Calculated properties

PET-OMat-S (machine-learned potential) predicts that CsCl-type ruthenium monoaluminide (at p = 12 GPa) has a volume of 13 Å^3/atom. Experiment gives RuAl (Pm-3m) at ambient pressure a volume of 13.39 Å³/atom (diffraction). MACE-MPA-0 (machine-learned potential) predicts that molybdenum monophosphide in P-6m2 (uniaxially strained by -3% along [11-20]) has a volume of 14 Å^3/atom. Measurements on unstrained MoP (P-6m2) find a volume of 14.35 Å³/atom (diffraction). PET-MAD-S 1.6 (machine-learned potential) gives vacancy-ordered double perovskite cesium chlorostannate (under biaxial strain of -1.5% in the (001) plane) a volume of 31 Å^3/atom. In experiments on unstrained Cs2SnCl6 (Fm-3m), the volume is 30.77 Å³/atom (diffraction). PBE predicts that ordered Hf0.25Zr0.75Se2 in C2/m has a volume of 22 Å^3/atom.